DFT results

According to r2SCAN meta-GGA, Sc3Ga5O12 (Ia-3d) has a volume of 11 Å³ per atom.

At the r2SCAN meta-GGA level, TlIn5S7 (P21/m) shows a volume of 24 Å³ per atom. Measurements on TlIn5S7 (P21/m) find a volume of 23.05 Å³/atom (diffraction).

According to r²SCAN+rVV10, MgCd2Te3 (I-4m2) has a volume of 34 Å³ per atom.

According to r2SCAN meta-GGA, SiO2 (Pm-3m) has a volume of 23 Å³ per atom. In experiments on SiO2 (P3121), the volume is 12.56 Å³/atom (diffraction).

At the r2SCAN meta-GGA level, rock-salt MgSe (Fm-3m) shows a volume of 20 Å³ per atom.

At the r²SCAN+rVV10 level, LiScS2 (R-3m) shows a volume of 18 Å³ per atom.

At the r²SCAN+rVV10 level, Gd3Pt5 (P-62m) shows a volume of 20 Å³ per atom.

According to r2SCAN meta-GGA, Sr8Pd23RuO32 (I-4m2) has a volume of 12 Å³ per atom.

At the r²SCAN+rVV10 level, Ag3TaS4 (P-43m) shows a volume of 27 Å³ per atom.

At the r²SCAN+rVV10 level, Hg3In2Se5S (R3) shows a volume of 28 Å³ per atom.

At the r2SCAN meta-GGA level, Gd15Bi16InO48 (R3) shows a volume of 16 Å³ per atom.

At the r2SCAN meta-GGA level, Bi7WSi8O28 (P1) shows a volume of 13 Å³ per atom.